Formula  Space group  System  Theory  Remark  ω$_{max}$(Γ) [1/cm]  measured
3R-CuAlO$_2$  -  +2.4% biaxial strain in the (0001) plane, other dimensions held  PBE  without LO-TO splitting  702  unstrained CuAlO2 (delafossite, R-3m): highest zone-centre phonon 767 cm⁻¹ (powder, Raman spectroscopy)
NbAg3  Pm-3m  -  PBE  without LO-TO splitting  137  -
Cs$_2$SeBr$_6$  Fm$\bar{3}$m  +0.5% biaxial strain in the (001) plane  PBEsol  without LO-TO splitting  217  -
TiGeO4  P21/c  -4.5% uniaxial strain along [100], other dimensions held  PBEsol  without LO-TO splitting  847  -
SiSn  P63mc  +2% uniaxial strain along [1-100]  PBE  without LO-TO splitting  330  -
Mo$_3$InTe$_3$  P6$_3$/m  -  PET-OMAD-S (machine-learned potential)  without LO-TO splitting  268  -
Sc$_2$PbZrO$_6$  P4/mmm  -  SevenNet-0 (machine-learned potential)  without LO-TO splitting  836  -
Cs$_2$FBr  P4/mbm  -  SevenNet-0 (machine-learned potential)  without LO-TO splitting  188  -
Bi2Pd  I4/mmm  -3.6% uniaxial strain along [110]  r²SCAN+rVV10  without LO-TO splitting  102  -
BaMg$_2$Bi$_2$  P$\bar{3}$m1  -1.5% biaxial strain in the (0001) plane  PBE  without LO-TO splitting  222  -
HfMo  Pm$\bar{3}$m  on the lattice of TiMo  PET-OMat-S (machine-learned potential)  without LO-TO splitting  219  -
GaAlSbAs  R3m  -  LDA  without LO-TO splitting  330  -
Al$_2$PSb  R3m  +1% biaxial strain in the (0001) plane  PBE  without LO-TO splitting  402  -
W$_2$MoSi$_6$  C222  -2% biaxial strain in the (010) plane  PET-OMAD-S (machine-learned potential)  without LO-TO splitting  442  -
TiAl  P$\bar{6}$m2  +1% biaxial strain in the (0001) plane  MEAM (force field)  without LO-TO splitting  439  -
PbZrO3  Amm2  +0.75% uniaxial strain along [010]  PBEsol  without LO-TO splitting  549  -